Calculated properties

Formula, Space group, Theory, Atomic volume [Å³/atom], measured
hexagonal LaRh3B2, #191, r2SCAN, 13.6, volume = 13.63 Å³/atom (diffraction)
trigonal Th2BrCl3, #156, r2SCAN+rVV10, 26.7, -
RuRhAl2, Fm-3m, r2SCAN, 13.2, -
cubic KLi3Ta4O12, #204, r2SCAN+rVV10, 10.9, -
orthorhombic BiI2Cl, #71, r2SCAN+rVV10, 38.9, -
orthorhombic NaN, #71, r2SCAN, 14.5, -
tetragonal Li4Mg2GaAl, #115, PBE, 17.8, -
1T-NbS2, P-3m1, optB86b-vdW, 19.0, -
triclinic Ga4P4Se3S13, #1, r2SCAN+rVV10, 23.9, -
tetragonal HfRe2O9, #115, r2SCAN, 17.4, -
orthorhombic HfCrSi, #62, r2SCAN, 15.8, -
hexagonal WMoS4, #187, HSE06+D3, 18.2, -
tetragonal SrMg3Zn, #129, PBEsol, 25.3, -
antiperovskite Sc3InB, #221, r2SCAN, 20.5, volume = 18.96 Å³/atom (diffraction)
rhombohedral TlYS2, #166, r2SCAN, 26.2, -
molybdenum trioxide-II, #11, vdW-DF-cx, 12.9, MoO3 (Pnma): volume = 12.69 Å³/atom (diffraction)
monoclinic Si(OH)2F2, #14, r2SCAN+rVV10, 7.9, -
CsPt2Bi2, I4/mmm, PBE, 32.8, -
KNaAl4Ge2, P4/nmm, r2SCAN, 21.8, -
monoclinic AgAuBe2, #4, r2SCAN, 12.9, -
orthorhombic CsNbO2F2, #38, r2SCAN+rVV10, 16.9, -
tetragonal AuCl (gold(I) chloride), #138, r2SCAN+rVV10, 24.3, -
tetragonal CuZn2GaTe4, #121, HSE06, 28.4, -
tetragonal Ba2ZrN2Cl2, #139, r2SCAN+rVV10, 21.6, -
rhombohedral SrGe2O, #160, r2SCAN, 21.3, -
Pb3O2(SeO4), P21/m, r2SCAN+rVV10, 16.8, -
β-rhenium dioxide, -, r2SCAN, 10.4, volume = 10.41 Å³/atom (diffraction)
tetragonal TlTe2, #139, r2SCAN+rVV10, 36.4, -
rhombohedral Sc2B2C, #166, r2SCAN+rVV10, 11.2, -
monoclinic InSiHSe4, #3, PBEsol, 24.2, -
orthorhombic platinum silicide, -, r2SCAN, 15.1, volume = 14.79 Å³/atom (diffraction)
tetragonal CaPt2Si, #140, r2SCAN, 18.3, -